First-principles data

| crystal | space group | system | functional | remark | result | experimental value |
|---|---|---|---|---|---|---|
| ordered In0.5Al0.5O | R-3m, #166 | interstitial N | r²SCAN | may include the filling of a band | binding energy (BE) of one additional N atom -4.29 eV | - |
| chalcopyrite CuGaS2 | - | (110) face, against: water | r²SCAN+rVV10 | - | E_vac − E_VBM (semilocal DFT) 5.36 eV; semilocal EA 4.08 eV | - |
| La2Bi4O9 | P21/c, #14 | - | r²SCAN | - | magnetic moment 0.00 μ_B/atom | - |
| TlAgSe | Pnma, #62 | - | r²SCAN+rVV10 | - | mass density 8.99 g/cm^3; E_hull (compound itself excluded from the hull) -17 meV atom⁻¹; cohesive energy per atom 3.05 eV/atom | density = 8.93 g/cm³ (TiNiSi type, X-ray diffraction) |
| AgBe15Ge16P32 | P-4 | - | r²SCAN | - | mass density 3.51 g/cm^3; E_hull (compound itself excluded from the hull) 21 meV atom⁻¹; cohesive energy per atom 3.90 eV/atom; Fermi-level density of states 0.17 per eV per atom | - |
| X1-La2SiO5 | - | - | an estimate of Ce³⁺'s light (r²SCAN+U ΔSCF and a learned potential's force constants, scaled to measurement) | - | est. Ce(III) 5d-to-4f transition energy in emission 3.28 eV | - |
| Ba6BiP3 | P21/m, #11 | (20-1) face | r²SCAN | perhaps lowered by a distortion | surface energy σ 0.48 J/m^2 | - |
| cubic BaNbO3 | - | - | r²SCAN+rVV10 | - | shear modulus 102 GPa; modulus of elasticity in tension 259 GPa | - |
| AlSb | - | - | RPA on RPBE's orbitals, for r²SCAN+rVV10's lowest face | - | surface energy in the random phase approximation 0.75 J/m^2 | - |
| Rb6PdGe2 | R-3m, #166 | - | r²SCAN | - | volume 40.7 Å3/atom | - |
| Sc2Al3 | Fdd2, #43 | (301) face | r²SCAN+rVV10 | - | surface energy σ 1.72 J/m^2 | - |
| YMo2Fe5Co5 | P-1 | - | r²SCAN | - | elongation of the equilibrium morphology 1.021; flatness of the crystal's equilibrium form 1.01; weighted surface energy of the Wulff shape 2.36 J/m^2; E_f of a 5 nm nanoparticle 0.256 eV/atom; degree of sphericity of the equilibrium crystal habit 0.96 | - |
| Ag3Ge5P6 | I-43m, #217 | - | HSE06 with spin-orbit coupling where it matters, at 300 K | - | HSE06 hole DOS mass 5.34 m₀ | - |
| ordered Sr0.25Ca0.75O | R-3m, #166 | - | HSE | - | theoretical minimum vertical gap between the valence and conduction bands 5.38 eV; theoretical SOC-corrected band gap 5.03 eV; mass density 3.86 g/cm^3; E_hull (compound itself excluded from the hull) 20 meV atom⁻¹ | - |
| LiSrBi | Pnma, #62 | - | r²SCAN | - | mass density 5.79 g/cm^3; E_hull (compound itself excluded from the hull) -77 meV atom⁻¹; cohesive energy per atom 2.89 eV/atom | - |
| La3Ru2Sn3 | Cmcm, #63 | - | r²SCAN | - | volume 26.4 Å3/atom | - |
| inverse Heusler Fe2CoGa | - | dilute Mn dopant | r²SCAN | - | manganese heat of solution -0.23 eV; heat of solution of manganese at its solubility limit 0.11 eV; lattice volume change per dissolved manganese atom 2.4 Å3 | - |
| ScPt2Si | Cmcm, #63 | (131) face | r²SCAN | - | workfunction 4.28 eV | - |
| Ru3Si | P4/mmm, #123 | (110) face | r²SCAN | - | surface energy σ 2.49 J/m^2 | - |
| ZrSnSe4 | Imm2, #44 | (010) face | r²SCAN+rVV10 | - | surface energy σ 0.34 J/m^2 | - |
| BaCu4Ge2 | R-3m, #166 | - | r²SCAN | - | elongation of the equilibrium morphology 1.06; flatness of the crystal's equilibrium form 1; proportion of the equilibrium particle surface occupied by the dominant facet type 37 %; weighted surface energy of the Wulff shape 0.918 J/m^2; E_f of a 5 nm nanoparticle -0.093 eV/atom; degree of sphericity of the equilibrium crystal habit 0.96 | - |
| CePtSi | I41md, #109 | - | r²SCAN | the magnetic order is undecided | largest local moment 0.86 Bohr magnetons; μ_0M_s 0.00 T; Fermi-level spin polarization magnitude 0.00 %; energy change from FM to the most stable non-FM ordering -1 meV per magnetic atom | - |
| NpNbO4 | C2/c, #15 | - | r²SCAN | - | mass density 8.19 g/cm^3; E_hull (compound itself excluded from the hull) -34 meV atom⁻¹; cohesive energy per atom 6.97 eV/atom | - |
| La8SnBi5 | I-4, #82 | - | r²SCAN | 29% if the elements aren't told apart | proportion of the equilibrium particle surface occupied by the dominant facet type 15 % | - |